Simulation summary

Al2SSe2 (#12)
functional: PET-MAD-S 1.6 (machine-learned potential)
bulk modulus B0: 54 GPa

AlGaV2O8 (C2/m)
functional: PBEsol
V/N: 11.1 A^3/atom

Pt3S2 (#155)
functional: HSE06
calculated VBM–CBM gap: 0.00 eV

Sc2CuAl3 (#8)
functional: rev-vdW-DF2
electronic DOS in a window of about ±0.2 eV centered on the Fermi energy: 0.662 states/eV per atom

NaAg3TiSe4 (#215)
functional: LDA
V/N: 24.7 A^3/atom

HgSc2Se4 (P-42m)
functional: HSE06
calculated lowest direct bandgap: 2.083 eV

K3LuBr6 (C2/m)
functional: LDA
remark: doubtful: it includes the strain energy of another functional's geometry
formation enthalpy: -2.03 eV per atom

Zn3MoN4 (#121)
functional: HSE06
frequency of the lowest Γ-point optical mode (negative values denote imaginary frequencies): 150.4 1/cm

Na6Al2As3P (Cm)
functional: PBEsol
V/N: 23.5 A^3/atom

CaB2HfO6 (#167), (0001)-plane biaxial strain: -2.4%
functional: PBEsol
remark: without LO-TO splitting
highest-frequency Γ mode without LO–TO splitting: 1264 1/cm

Ca2Ta2O7 (#12)
functional: r2SCAN
remark: doubtful: two programs disagree under PBEsol
average distance from each atom to its closest neighbor: 1.941 Å
b-axis length: 9.698 Å

In3Al3P5As (#8)
functional: HSE06
formation enthalpy: -0.51 eV per atom

K2CdSnO4 (#82)
functional: HSE06
calculated lowest direct bandgap: 3.151 eV

Sr4Te3 (#166), -1% axial strain in the [11-20] direction
functional: HSE06
V/N: 41.0 A^3/atom

YAgSi (#186), fixed YAgGe cell
functional: HSE06
calculated VBM–CBM gap: 0.00 eV

AuCu3-type YTl3
functional: SCAN
V/N: 25.9 A^3/atom
expt.: volume 25.71 Å³/atom (diffraction)